| compound | space group | system | theory | remark | computed band gap [eV] | observed |
|---|---|---|---|---|---|---|
| MnTe | Cmc21 | - | HSEsol | doubtful: the step to a band edge, which was taken from another method's bands, may not hold here | 2.92 | MnTe (P63/mmc): band gap = 1.3 eV (roughly, an indirect gap, at liquid-helium temperature, on a bulk sample) |
| hcp rhenium | - | +1.6% uniaxial strain parallel to [1-100] | DFT-r2SCAN | - | 0.00 | unstrained Re (P63/mmc): band gap = 0 eV (a metal, no gap) |
| orthorhombic HfZr3O8 | No. 65 | pressurized to 4 GPa | HSE06@PBE | - | 5.47 | - |
| monoclinic copper thiophosphate (Cu3PS4) | No. 7 | - | PBE+D3 | - | 0.00 | - |
| trigonal lanthanum scandate (LaScO3) | No. 156 | lattice parameters set to LaLuO3 values | HSEsol | - | 4.93 | unstrained LaScO3 (Pnma): band gap = 6.0 eV (onset of optical conductivity) |
| trigonal In2Ga3AlP6 | No. 156 | - | PBE0 | - | 2.25 | - |
| SnGeO2 | - | free-standing 2D crystal | HSEsol | - | 3.83 | - |
| hexagonal MgZn3Te4 | No. 186 | lattice parameters set to Zn3CdTe4 values | DFT-PBEsol | - | 1.37 | unstrained MgZn3Te4 (alloy, F-43m): band gap = 2.4 eV (UV-vis-NIR transmittance) |
| Hf2ZrS5Se | P3m1 | -1.5% biaxial strain in the (0001) plane | HSE06@PBE | - | 1.15 | - |
| orthorhombic Mg3ZnO4 | No. 65 | (001)-plane biaxial strain: +2.4% | DFT-PBEsol | - | 2.96 | - |
| tetragonal Pd3Au | No. 139 | - | DFT (LDA) | - | 0.00 | - |
| rhombohedral GaAlO3 | No. 155 | R32 chemical order, 75% hetero-pairs | DFT-PBEsol | - | 4.01 | GaAlO3 (alloy, R-3c): band gap = 6.45 eV (film, XPS energy-loss onset) |
| orthorhombic BaI2 | Pnma | +2.25% uniaxial strain along [100] | PBE+D3(BJ) | - | 3.45 | - |
| half-Heusler NbRuSb | No. 216 | - | HSE06+SOC | - | 1.00 | - |
| orthorhombic VRuO4 | No. 65 | +2.4% [001] uniaxial strain, lateral dimensions fixed | DFT-PBE | - | 0.00 | - |
| Rb2NaSbCl6 | Fm-3m | on the lattice of Rb2CuSbCl6 | DFT-r2SCAN | - | 3.37 | - |
| rhombohedral KBe2BO3Cl2 | No. 155 | - | HSE06@PBE | - | 7.04 | - |
| L10 PtFe | P4/mmm | - | DFT-r2SCAN | not the ground state | 0.00 | - |
| diamond cubic Si | Fd-3m | - | B3LYP | - | 1.93 | band gap = 1.12 eV (diamond cubic, 300 K, absorptance spectroscopy with Tauc analysis) |
| cubic perovskite strontium manganite | - | - | DFT-PBE | not the ground state | 0.00 | SrMnO3 (4H hexagonal perovskite, P63/mmc): band gap = 2.5 eV (film, UV-Vis transmission) |
| monoclinic Pd2PSb2I | No. 4 | lattice parameters set to Pd2PSb2Br values | vdW-DF | - | 0.00 | - |
| orthorhombic GeSi2O6 | No. 21 | - | PBE0 | - | 7.30 | - |
| tetragonal InAlSb2 | No. 115 | -1% uniaxial strain parallel to [100] | GW (G0W0@LDA) | - | 0.95 | - |
| trigonal HfTa2C3 | No. 164 | - | rev-vdW-DF2 | - | 0.00 | - |